Computed values

* SiO2(0 0 1) slab [P2_1/c], 12.3-Å-thick slab: DFT-HSE06 calculated minimum vertical band gap 7.630 eV [measured: bulk SiO2 (P42/mnm): optical gap 8.75 eV (single crystal, 290 K, optical absorption threshold)]